Simulation summary

HSE06 hybrid DFT predicts that AlBiO<sub>6</sub>Te (P-31c, no. 163) has a calculated electronic band gap of 3.76 eV. r2SCAN meta-GGA predicts that LaTe<sub>2</sub> (Pma2, no. 28) has a formation energy from the elements of -1.62 eV/atom. HSE06 hybrid DFT gives AgRhS2 (P21/m) a valence band complexity factor N<sub>v</sub>*K* from HSE06 of 4.6, a HSE06 hole effective mass along the lightest direction of 1.39 m_0, a largest principal hole effective mass (HSE06) of 2.50 m_0, a smallest HSE06 direct gap between the top two valence bands near the band edge of 0.12 eV, an assured N<sub>v</sub>*K* for holes (HSE06) of 3.7 and an assured hole DOS mass m<sub>dh</sub> calculated with the HSE06 hybrid functional of 4.31 m_0. r2SCAN+DMFT at 600 K with a fixed double counting gives Mn3Pt5 (Cmmm) a relative change in resistivity for a tenfold reduction in the assumed scattering rate of 23 %, a paramagnetic PF (DMFT, 600 K) of 2.7 μW/(cm K²) and a paramagnetic DMFT electronic thermal conductivity at 600 K of 18.6 W/mK. HSE06 hybrid DFT gives SSiTe (P2<sub>1</sub>/c, no. 14) a calculated smallest direct band-gap energy E<sub>g</sub>,dir of 2.38 eV. r2SCAN+rVV10 gives orthorhombic Nd3InS6 (Pnnm) a bulk elastic modulus of 83 GPa. r2SCAN meta-GGA gives Ga<sub>3</sub>O<sub>2</sub>Sc<sub>9</sub> (P-3m1, no. 164) a bulk elastic modulus of 94 GPa. r2SCANh predicts that GeHg<sub>2</sub>Se<sub>4</sub> (I-4, no. 82) has a cell volume per atom of 27.1 Å3/atom. In the lab, GeHg2Se4 (I-4) shows a volume of 25.87 Å³/atom (150 K, diffraction).